orthorhombic La<sub>2</sub>SbSe (Imma, No. 74) was studied in r2SCAN, where its lattice constant a equals 8.982 Å, its lattice constant b equals 12.69 Å, its lattice constant c equals 8.957 Å, its density equals 6.226 g/cm³ and its mean distance to the nearest neighbour equals 3.151 Å.

When Ca3SiO (Imma) is measured, a = 6.67, b = 9.43, c = 6.67 Å (powder X-ray diffraction, on the paper's own axes). orthorhombic Ca<sub>3</sub>SiO (Imma, No. 74) (ε<sub>biax</sub> = -3% in the (010) plane) was studied in r2SCAN, where its lattice constant a equals 6.451 Å, its lattice constant b equals 9.534 Å, its lattice constant c equals 6.476 Å, its density equals 2.740 g/cm³, its mean distance to the nearest neighbour equals 2.464 Å and its shortest distance from Si to its first shell of neighbours equals 3.054 Å.